Computed values

According to PBEsol, C1 Mo2 N1 Ti2 (I-4m2, #119) has a volume of 12.4 Å^3/atom.
According to PBE, Ca2 Mg1 O6 Zn3 (R3, #146) (-3% isotropic strain within the (0001) plane) has a strain along the (0001) plane normal of 2.823 %.
At the PBEsol level, cubic Laves phase NbCo$_{2}$ (remark: doubtful) shows a volume of 12.2 Å^3/atom. As measured, it has a volume of 12.95 Å³/atom (diffraction).
At the PBE level, Na2MnCl4 (Pbam) (+3% uniaxial strain along [001]) shows a net spin moment of 0.71 μB/atom.
At the PBEsol level, Na1 O5 V2 (Pmmn, #59) (under an applied pressure of 12 GPa) shows a volume of 9.8 Å^3/atom. Experiment gives Na1 O5 V2 (Pmmn) at ambient pressure a volume of 12.12 Å³/atom (diffraction).
At the PET-OMAD-S (machine-learned potential) level, HfTiO4 (I-4m2) (+2% uniaxial strain along [001]) shows a lowest ω$_{opt}$(Γ) (< 0 if imaginary) of -53.94 1/cm.
According to PBE, MnFeCo2Ni4 (C2/m) (-1.2% uniaxial strain along [001]) has a theoretical bandgap energy of 0.00 eV.
At the PBEsol level, Ca3 Ge1 S1 (Pnma, #62) shows a volume of 26.9 Å^3/atom.
At the LDA level, Sc1 Te4 V1 (P-6m2, #187) shows a net spin moment of 0.14 μB/atom.
According to PW91, ordered FeSe$_{0.5}$Te$_{0.5}$ (P-3m1, #164) (remark: doubtful) has a DOS within ~0.2 eV of E$_{F}$ of 1.068 states/eV per atom.
According to PBEsol, Os (P63/mmc) has a volume of 13.9 Å^3/atom. Experiment gives it a volume of 13.99 Å³/atom (diffraction).
According to PBE, a sheet of PbSnS2 (-0.75% biaxial strain in its plane) has a mean nearest-neighbour distance of 2.642 Å, a vertical distance between the top and bottom atoms of 2.847 Å, a minimum first-shell distance around Sn of 2.611 Å and a d$_{max}$ from Sn to its first coordination shell of 2.774 Å.
At the PET-OMat-S (machine-learned potential) level, L10 FePd (under an applied pressure of 2.5 GPa) shows a volume of 12.8 Å^3/atom.
At the r2SCAN level, L12 Ni$_{3}$Fe shows a DOS within ~0.2 eV of E$_{F}$ of 0.598 states/eV per atom, an average Fermi velocity of 3.808 10⁵ m/s, a spin polarisation of the electronic states near the Fermi level of -56.47 % and a largest atomic spin magnetic moment of 3.167 μ_B. Experimentally, Ni3Fe (Pm-3m) has an ordered moment of 3 μB (for Fe, ordered alloy, approximate value, neutron scattering).
At the PW91 level, ordered Cd$_{0.875}$Zn$_{0.125}$Se (P3m1, #156) shows a m$_{h}$* (harmonic average over directions) of 0.217 m_0.
According to PET-OMat-S+D3(BJ) (machine-learned potential), Hf1 S3 Se5 Sn3 (Pm, #6) has a lowest ω$_{opt}$(Γ) (< 0 if imaginary) of 22.76 1/cm.
At the SCAN level, Al2 O6 Pb1 Sn1 (R3, #146) shows a theoretical bandgap energy of 1.74 eV.
At the PBE level, double perovskite Sr$_{2}$NiMoO$_{6}$ (I4/m, #87) (remark: not the ground state) shows a largest atomic spin magnetic moment of 1.563 μ_B. Experimentally, it has an ordered moment of 1.88 μB (for Ni, at 20 K, by neutron diffraction, on a powder).
At the PBEsol level, Ag3 Mg1 (Pm-3m, #221) (lattice parameters set to MgPd$_{3}$ values) shows a DOS within ~0.2 eV of E$_{F}$ of 0.266 states/eV per atom, an average Fermi velocity of 12.47 10⁵ m/s, a G$_{Hill}$ of 52.48 GPa, a VRH Young's modulus of 143.5 GPa, an elastic stiffness c11 of 213.8 GPa and an elastic stiffness c12 of 164.0 GPa.
According to PBE, Al5 Nb1 Ti2 (Pmm2, #25) (-2% isotropic strain within the (100) plane) has a volume of 15.8 Å^3/atom.
According to PBEsol, cubic BaTiO$_{3}$ (+1.5% uniaxial deformation along [001]) has a CBM effective mass of 0.57 m_0. When unstrained BaTiO3 (P4mm) is measured, the electron mass is 6.5 m_e.
According to PBEsol, α-WB (-1% uniaxial deformation along [110]) has an E$_{strained}$ − E$_{unstrained}$ of 2.004 meV per atom and a uniaxial stress (tension positive) of -6.049 GPa.
At the PBEsol level, Ba1 Mn1 O2 S1 (P4/mmm, #123) shows a volume of 15.0 Å^3/atom.
At the PBE+D3 level, Br2 Cs1 F1 Pb1 (P4/mmm, #123) shows an E$_{form}$ of -2.03 eV atom⁻¹.